Calculated properties

triclinic AgCuAs2O4 in P1, triclinic / DFT (PBEsol) / cell volume per atom: 15 Å³/atom
KIrTeSe in C2/m / DFT (r2SCAN) / formation enthalpy: -0.7 eV per atom
trigonal VMg2I6 in P-31m, trigonal / HSE06+D3 / net spin moment: 0.3 Bohr magnetons per atom
scheelite-type BaMoO4 in I41/a, (001) surface, 12.6 Å film / r²SCAN+rVV10 / CBM depth below vacuum: 2.8 eV
trigonal PdF3 in P321, trigonal / hybrid DFT (HSE06) (remark: doubtful: it includes the strain energy of another functional's geometry) / formation enthalpy: -1.2 eV per atom; vs expt.: PdF3 (R-3): formation enthalpy -482 kJ/mol
trigonal Hf2Sc7 in P-31m, trigonal / PET-OMAD-S (machine-learned potential) / formation enthalpy: 0.0 eV per atom
FePt6Cu in P4/mmm, Ru substituting for Fe, 1 in 4 / r²SCAN+rVV10 / ΔE_sub: 1.3 eV
tetragonal Pt4Ru5 in I4/mmm, tetragonal, (001) surface plane, 5.7 Å thin film / hybrid DFT (HSE06) / calculated band gap: 0.0 eV
BaCa2Mg in P4/mmm, Cu substituting for Mg, 1 in 8 / r²SCAN+D3(BJ)-ATM+SOC / D(E) averaged from about 0.4 eV below to about 0.4 eV above EF: 1.130 states/eV per atom
orthorhombic Pt2Co in Cmcm, orthorhombic, (001) surface plane, 3.8 Å thin film / DFT (PBEsol) / E_surf: 2.5 J m-2
rhombohedral Al3InN4 in R3m, rhombohedral, (11-20) surface plane, 8.0 Å thin film / SCAN / calculated band gap: 1.6 eV
D022 Ni3Mo in I4/mmm, tetragonal / MS1 / D(E) averaged from about 0.4 eV below to about 0.4 eV above EF: 0.749 states/eV per atom
orthorhombic CsI2Br in Pnma, orthorhombic, (010) surface plane, 13.1 Å thin film / DFT (PBEsol) / E_surf: 0.1 J m-2
K3Na2I5 in Immm, (100) surface, 9.5 Å film / hybrid DFT (HSE06) / CBM depth below vacuum: 1.8 eV
TaW2Mo2 in R-3m, (0001) surface, 9.1 Å film / HSE03 / D(E) averaged from about 0.2 eV below to about 0.2 eV above EF: 0.653 states/eV per atom
trigonal Al5Ag in P-3m1, trigonal, Ni atom occupying an Al lattice site (site 1 of 3), 1 of 20 replaced / DFT (r2SCAN) (remark: doubtful) / D(E) averaged from about 0.4 eV below to about 0.4 eV above EF: 0.307 states/eV per atom
tetragonal Nb2LaRb2O7Cl in P4/mmm, tetragonal, N atom occupying an O lattice site (6-fold site), with 14.3% nitrogen / hybrid DFT (HSE06) (remark: doubtful: differences from other cells or methods may come from unequal k-meshes, smearings or other settings) / largest atomic spin magnetic moment: 0.623 μB
orthorhombic InAu6Cu2 in Immm, orthorhombic / SOGGA / cell volume per atom: 16 Å³/atom
BaPdSeS in P21/m / hybrid DFT (HSE06) / calculated band gap: 1.3 eV
HfNiAs2, thin (100)-oriented layer, around 10 Å in thickness, indices relative to the ordered structure's axes, outermost As exchanged for Bi / DFT (r2SCAN) / work function φ: 3.9 eV
orthorhombic AuRhSrBa3 in Pmm2, orthorhombic / PET-OMat-S (machine-learned potential) / formation enthalpy: -0.3 eV per atom
infinite-layer CuSrO2 in P4/mmm, tetragonal, Cr atom occupying a Cu lattice site, 1 of 8 replaced / DFT (r2SCAN) (remark: doubtful) / D(E) averaged from about 0.4 eV below to about 0.4 eV above EF: 0.139 states/eV per atom
GaAl5As5Sb in P3m1 / DFT (r2SCAN) / lattice parameter along the a axis: 4.073 Å / length of lattice vector c: 19.95 Å
Mn2Pt3Ni5 in P4/mmm / SevenNet-0 (machine-learned potential) / elastic stiffness coefficient c44: 101.4 GPa / Poisson's ratio (Voigt–Reuss–Hill average): 0.351